First-principles data

* Br6 Ca1 Pb2 (R-3m, rhombohedral): HSE06 calculated least direct gap 3.52 eV
* cuprous fluoride (Fm-3m, cubic), NSP calculation: PBE0 calculated least direct gap 1.96 eV, density 5.83 g/cm³
* ZrSn2S4 (Pbam): HSE06 calculated least direct gap 1.09 eV, calculated band gap with spin-orbit coupling 0.93 eV
* magnesium metagermanate ilmenite: HSE06 calculated least direct gap 6.08 eV, calculated band gap with spin-orbit coupling 5.94 eV [experimental value: MgGeO3 (Pbca): optical gap = 5.68 eV (polycrystal, 295 K, diffuse reflectance)]
* aluminate sodalite Sr4Al6O12Se: HSE06 calculated least direct gap 4.13 eV, calculated band gap with spin-orbit coupling 4.04 eV, density 3.22 g/cm³, energy above competing phases -12 meV/atom
* rock-salt tin(II) telluride (Fm-3m, cubic): HSE06 calculated least direct gap 0.20 eV, calculated band gap with spin-orbit coupling 0.00 eV [experimental value: band gap = 0.18 eV (rock salt)]
* ScAlCO (R-3m): HSE06 calculated least direct gap 2.43 eV
* TlInS2-II (R-3m): HSE06 calculated least direct gap 1.90 eV [experimental value: TlInS2 (layered, C2/c): smallest direct gap = 2.58 eV (10 K, absorption and reflection spectroscopy)]
* calcium orthotellurate (P2_1/c, monoclinic): HSE06 calculated least direct gap 5.83 eV, calculated band gap with spin-orbit coupling 5.53 eV
* Au2GeO3 (P212121): HSE06 calculated least direct gap 1.68 eV, calculated band gap with spin-orbit coupling 1.57 eV
* Hf1 O3 Sn1 (R-3, rhombohedral): HSE06 calculated least direct gap 4.11 eV
* Ag2 Cd1 Se3 Si1 Te1 (Cm, monoclinic): HSE06 calculated least direct gap 1.26 eV, calculated band gap with spin-orbit coupling 1.19 eV
* PZT 60/40 (Cm, monoclinic): HSE06 calculated least direct gap 3.86 eV
* Co1 O5 Ru1 Sr1 (P2_1/c, monoclinic): HSE06 calculated least direct gap 1.80 eV
* Cu2 Ge1 S2 Te1 (Cc, monoclinic): HSE06 calculated least direct gap 1.38 eV, calculated band gap with spin-orbit coupling 1.33 eV, density 5.10 g/cm³, energy above competing phases 5 meV/atom
* ordered In0.75Al0.25P (P-43m, cubic): r²SCANh calculated least direct gap 2.21 eV, calculated band gap with spin-orbit coupling 2.18 eV, density 4.26 g/cm³, energy above competing phases 10 meV/atom [experimental value: In0.75Al0.25P (alloy, P63mc): band gap = 2.05 eV (nanostructure, 300 K, cathodoluminescence)]
* MgS (F-43m): HSE06 calculated least direct gap 4.53 eV, density 2.06 g/cm³, energy above competing phases 22 meV/atom [experimental value: MgS (cubic, Fm-3m): density = 2.68 g/cm³ (theoretical density)]
* Ge1 Se2 Sr1 (P2_1/c, monoclinic): HSE06 calculated least direct gap 1.98 eV, calculated band gap with spin-orbit coupling 1.97 eV
* Nb4 O18 Ra2 Ti3 (P2_1/c, monoclinic): HSE06 calculated least direct gap 4.39 eV
* Cu2Nb8O21 (C2/m): HSE06 calculated least direct gap 2.14 eV
* Zn2AlO2N (Pca21): HSE06 calculated least direct gap 3.11 eV
* brucite magnesium dihydroxide (P-3m1, trigonal): HSE06+D3 calculated least direct gap 6.56 eV, density 2.51 g/cm³, energy above competing phases -5 meV/atom [experimental value: density = 2.36 g/cm³ (brucite)]
* NaCl-type magnesium selenide: HSE06 calculated least direct gap 3.54 eV, calculated band gap with spin-orbit coupling 2.51 eV, density 4.20 g/cm³, energy above competing phases 16 meV/atom [experimental value: density = 4.21 g/cm³ (rock salt); MgSe (zinc blende, F-43m): band gap = 4.05 eV (300 K); MgSe (zincblende, F-43m): band gap = 4.0 eV]
* Bi3InO6 (Cmc21): HSE06 calculated least direct gap 3.19 eV, calculated band gap with spin-orbit coupling 2.80 eV, density 8.65 g/cm³
* Cs2HfO3 (Cmcm): HSE06 calculated least direct gap 5.40 eV, calculated band gap with spin-orbit coupling 5.35 eV, density 6.27 g/cm³, energy above competing phases -59 meV/atom
* scheelite-type calcium tungsten oxide: HSE06 calculated least direct gap 5.83 eV, density 6.05 g/cm³, energy above competing phases -115 meV/atom [experimental value: density = 6 g/cm³ (scheelite, specific gravity)]
* In1 Sb1 Te3 (R3m, rhombohedral): HSE06 calculated least direct gap 0.67 eV
* Ca1 Gd2 Te4 (P2/m, monoclinic): HSE06 calculated least direct gap 1.29 eV
* Li2TeS3 (P21/c): HSE06 calculated least direct gap 1.66 eV [experimental value: band gap = 1.95 eV (powder, diffuse reflectance)]
* Ag1 B1 O4 Zn2 (I-42m, tetragonal): r²SCANh calculated least direct gap 2.78 eV, calculated band gap with spin-orbit coupling 1.81 eV, density 6.31 g/cm³, energy above competing phases 43 meV/atom
* Cd5Ga2Se8 (I-4m2): HSE06 calculated least direct gap 1.78 eV
* cadmium metagermanate (C2/c, monoclinic): r2SCAN calculated least direct gap 2.32 eV